SevenNet-0+D3(BJ) (machine-learned potential) run on Mg2AsBr (space group R3m) finished: formation energy = -0.81 eV per atom
GLLB-SC run on CdS (space group P6_3mc) finished: electron effective mass = 0.17 electron masses; vs experimental value: CdS (phase not stated): electron mass 0.2 m_e (isotropic)
r2SCAN run on ordered Hg0.25Zn0.75Se (space group P3m1) finished: calculated smallest direct gap = 0.676 eV
PBE run on B20 CoSi (space group P213), +1% biaxial strain in the (001) plane (remark: without LO-TO splitting) finished: highest zone-center phonon = 418 cm⁻¹; vs experimental value: unstrained CoSi (B20 cubic, P213): highest zone-centre phonon 423.4 cm⁻¹ (single crystal, 40 K, inelastic neutron scattering)
PBE+U run on CoRb4Ge2O7 (space group P-1) finished: magnetic moment = 0.21 μB per atom
PBE run on B8 BaO, -0.5% equibiaxial strain in (0001) finished: energy relative to the unstrained cell = 0.635 meV/atom, mean in-plane stress, positive in tension = -0.790 GPa
SCAN run on awaruite (Ni3Fe) finished: density of states within about 0.2 eV of the Fermi level = 0.583 states/eV per atom, spin polarisation near the Fermi level = -56.64 %, largest spin moment on one atom = 3.200 μB; vs experimental value: ordered moment 3.1 μB (single crystal, for Fe, 300 K, atomically ordered, neutron scattering)
PBEsol run on LaYSc2O6 (space group P4/mmm) finished: formation energy = -3.28 eV per atom